Computed values

Within PBE+D3(BJ), CdI2-type HfSe$_2$ is found to have a volume of 24 Å³ per atom.
Within rev-vdW-DF2, PbSb$_2$Te$_4$ (R$\bar{3}$m, rhombohedral) is found to have a volume of 33 Å³ per atom.
As measured, FeTe2 (Pnnm) has a volume of 21.44 Å³/atom (diffraction). Within AM05, marcasite FeTe$_2$ is found to have a volume of 20 Å³ per atom.
Within MACE-MPA-0 (machine-learned potential), O$_6$PbSrTi$_2$ (I$\bar{4}$2m, tetragonal) is found to have a volume of 12 Å³ per atom.
Within PET-OMat-S (machine-learned potential), AlC$_2$Nb$_3$ (P6$_3$/mmc, hexagonal) is found to have a volume of 14 Å³ per atom.
As measured, PdS2 (Pbca) has a volume of 18.99 Å³/atom (diffraction). Within rev-vdW-DF2, orthorhombic PdS$_2$ is found to have a volume of 19 Å³ per atom.
Within DFT-LDA, ordered CuTlS$_{0.5}$Se$_{1.5}$ (C2, monoclinic) is found to have a volume of 24 Å³ per atom.
Experimentally, O2Zr (P21/c) has a volume of 11.72 Å³/atom (diffraction). monoclinic O$_2$Zr was studied in r2SCAN meta-GGA, where its volume equals 12 Å³ per atom.
Fe$_2$MnNi$_5$Pt$_4$ (Pmm2, orthorhombic) was studied in DFT (PBEsol), where its volume equals 12 Å³ per atom.
In the lab, unstrained NZr (Fm-3m) shows a volume of 11.99 Å³/atom (diffraction). rocksalt NZr (uniaxial [001] strain of +2%) was studied in PET-MAD-S 1.6 (machine-learned potential), where its volume equals 12 Å³ per atom.
Within DFT (PBE), Ba2ZrTiO6 (P4/mmm) (started as P4/mmm) is found to have a volume of 14 Å³ per atom.
Experimentally, unstrained Ti (P63/mmc) has a volume of 17.66 Å³/atom (diffraction). omega-phase Ti ((11$\bar{2}$0)-plane biaxial strain: -1.6%) was studied in DFT (PBEsol), where its volume equals 16 Å³ per atom.
Within DFT-LDA, 1T-CrSe$_2$ ((0001)-plane biaxial strain: +1.5%) is found to have a volume of 19 Å³ per atom.
Within DFT (PBE), Ba4OBr6 (P63mc) (-2.25% uniaxial strain along [0001]) is found to have a volume of 35 Å³ per atom.
Within DFT (PBEsol), AgRu (Ama2) is found to have a volume of 15 Å³ per atom.
Experimentally, AsGa (F-43m) has a volume of 22.59 Å³/atom (diffraction). WZ AsGa was studied in DFT (PBE), where its volume equals 24 Å³ per atom.
alpha-Ge$_3$N$_4$ was studied in DFT (PBE), where its volume equals 13 Å³ per atom.
Within DFT (PBE), NiSiC (F-43m) is found to have a volume of 11 Å³ per atom.
Experimentally, Pd (Fm-3m) has a volume of 14.71 Å³/atom (diffraction). Pd (Fm-3m) was studied in r2SCAN meta-GGA, where its volume equals 15 Å³ per atom.
CoFeNiPt (Pmmm, orthorhombic) ((010)-plane biaxial strain: +2.4%) was studied in PW91, where its volume equals 13 Å³ per atom.
When IrO2 (P42/mnm) is measured, the volume is 10.68 Å³/atom (diffraction). Within r2SCAN meta-GGA, pyrite IrO$_2$ is found to have a volume of 10 Å³ per atom.
ordered Sn$_{0.75}$Ge$_{0.25}$Te$_2$ (P2/m, monoclinic) was studied in rev-vdW-DF2, where its volume equals 30 Å³ per atom.
Within PBE+D4, BiSbTe$_3$ (R3m, rhombohedral) is found to have a volume of 33 Å³ per atom.
BiHf$_2$KO$_6$ (I$\bar{4}$2m, tetragonal) was studied in DFT (PBEsol), where its volume equals 13 Å³ per atom.
CaSSbY (P4/mmm, tetragonal) was studied in rev-vdW-DF2, where its volume equals 27 Å³ per atom.
RbCuMnF6 (P-1) was studied in PBE+U, where its volume equals 16 Å³ per atom.
ordered Mo$_{0.5}$W$_{0.5}$S$_2$ (P$\bar{6}$m2, hexagonal) was studied in rev-vdW-DF2, where its volume equals 18 Å³ per atom.
Within SevenNet-0 (machine-learned potential), ordered SnHf$_{0.5}$Ti$_{0.5}$O$_3$ (Fm$\bar{3}$m, cubic) is found to have a volume of 13 Å³ per atom.
Measurements on BaO2Zn (P3121) at ambient pressure find a volume of 16.84 Å³/atom (diffraction). Within rigid-ion Morse (force field), BaO$_2$Zn (P3m1, trigonal) (under 0.5 GPa) (remark: doubtful: it relaxed to a cell whose proportions differ from the given one's by over 8%) is found to have a volume of 18 Å³ per atom.
BiSn (I$\bar{4}$m2, tetragonal) ((100)-plane biaxial strain: +2.4%) was studied in DFT (PBEsol), where its volume equals 30 Å³ per atom.
CeLa$_3$O$_4$ (Amm2, orthorhombic) (under 15 GPa) was studied in MACE-MPA-0 (machine-learned potential), where its volume equals 19 Å³ per atom.
Mo$_2$PdRu (P4/mmm, tetragonal) was studied in PET-OMat-S (machine-learned potential), where its volume equals 16 Å³ per atom.